At the r2SCAN level, FePd (space group Pm-3m) (remark: not the ground state) shows a density of states within about 0.2 eV of the Fermi level of 1.053 states/eV per atom, a mean Fermi velocity of 3.336 10⁵ m/s, a spin polarisation near the Fermi level of -76.39 % and a largest spin moment on one atom of 3.304 μB. In experiments on FePd (CuAuI type, P4/mmm), the ordered moment is 2.85 μB (for Fe).
At the SevenNet-0 (machine-learned potential) level, NaPbAs (space group P4/nmm) (remark: doubtful: it relaxed to a cell whose proportions differ from the given one's by over 8%) shows a volume of 29 Å³ per atom.
At the PBEsol level, trigonal MgGeN2 (magnesium germanium nitride) (space group No. 156) (remark: without LO-TO splitting) shows a top optical phonon of 817 cm⁻¹.
At the PBEsol level, marcasite FeS2 (space group Pnnm) (+0.8% uniaxial strain along [001]) shows a calculated band gap of 0.8 eV.
At the PBE level, rhombohedral MoN5Ti4 (space group No. 166) ((0001) biaxial strain, ε_∥ = +2%, ε_⊥ = 0) shows a mean in-plane stress, positive in tension of 12.05 GPa.
At the revTPSS level, wurtzite SnC (space group P63mc) shows an energy of formation of 0.7 eV per atom.
At the PBE+D3(BJ) level, rhombohedral BiSb3SeTe5 (space group No. 160) (-3% [1-100] uniaxial strain) shows an energy relative to the unstrained cell of 4.640 meV/atom and a uniaxial stress, positive in tension of -1.575 GPa.
According to LDA, cubic BiCo2Ti (space group No. 225) has a mean Fermi velocity of 1.591 10⁵ m/s.
At the PBEsol level, a two-dimensional (2D) nanosheet of Te4VW (remark: doubtful) shows a work function of 4.7 eV.
According to GLLB-SC, tetragonal Li2Se4SnZn (space group No. 82) (under biaxial strain of +2% in the (001) plane) has a calculated band gap of 2.7 eV. Experimentally, unstrained Li2Se4SnZn (monoclinic, Pc) has a band gap of 1.87 eV.
At the PBEsol level, YSc4N5 (space group R-3m) (remark: without LO-TO splitting) shows a top optical phonon of 624 cm⁻¹.
At the PBE level, V2MnCoBi2 (space group R3m) shows a volume of 18 Å³ per atom.
At the PBE level, orthorhombic Hf2ScV (space group No. 25) shows a density of states within about 0.2 eV of the Fermi level of 1.099 states/eV per atom, a mean Fermi velocity of 2.266 10⁵ m/s, a spin polarisation near the Fermi level of 21.46 % and a largest spin moment on one atom of 1.229 μB.
At the PBE level, trigonal N3Sc2Y (space group No. 164) shows a density of states within about 0.2 eV of the Fermi level of 0.020 states/eV per atom.
According to PBE, orthorhombic As2Cu3I2Ta (space group No. 35) (under biaxial strain of -0.75% in the (010) plane) (remark: doubtful) has a mean electron mass of 0.96 electron masses.
At the SevenNet-l3i5 (machine-learned potential) level, Mg3Zn4O7 (space group R3m) (+2% biaxial strain in the (11-20) plane) shows an energy relative to the unstrained cell of 6.589 meV/atom and a mean in-plane stress, positive in tension of 4.273 GPa.
According to PBEsol, tetragonal Co4MgO5 (space group No. 119) has a density of states within about 0.2 eV of the Fermi level of 0.890 states/eV per atom and a largest spin moment on one atom of 2.361 μB.
At the r2SCAN level, trigonal CdSeTe3Zn3 (space group No. 156) shows an elastic Debye temperature of 211.9 K.
According to HSE06@PBE, hexagonal GaSe (gallium(II) selenide) (space group No. 187) has a calculated smallest direct gap of 1.518 eV. Experimentally, GaSe (P-6m2) has a smallest direct gap of 2.02 eV (2H epsilon layered hexagonal, 300 K, optical absorption).
According to GFN1-xTB (tight binding), 15R-carborundum (space group No. 160) (+1% [0001] uniaxial strain) has a volume of 11 Å³ per atom. As measured, unstrained SiC (P3m1) has a volume of 10.34 Å³/atom (diffraction).
At the optB88-vdW level, cubic NbNiSi (space group No. 216) shows an elastic constant C44 of 71.01 GPa, a Poisson's ratio (Hill average) of 0.331, a longitudinal speed of sound in a polycrystal of 6.356 km/s, a transverse speed of sound in a polycrystal of 3.197 km/s and an elastic Debye temperature of 430.8 K.
At the PBEsol level, tetragonal Ag2HgSiTe4 (space group No. 121) shows an energy of formation of -0.1 eV per atom.
According to LDA, Sr2ZrNbO6 (space group P4/mmm) (started as P4/mmm) has a density of states within about 0.2 eV of the Fermi level of 0.250 states/eV per atom.
At the PBE level, tetragonal ZrGeO4 (zirconium orthogermanate) (space group No. 119) (under biaxial strain of +1.5% in the (110) plane) shows an energy relative to the unstrained cell of 3.593 meV/atom and a mean in-plane stress, positive in tension of 2.933 GPa.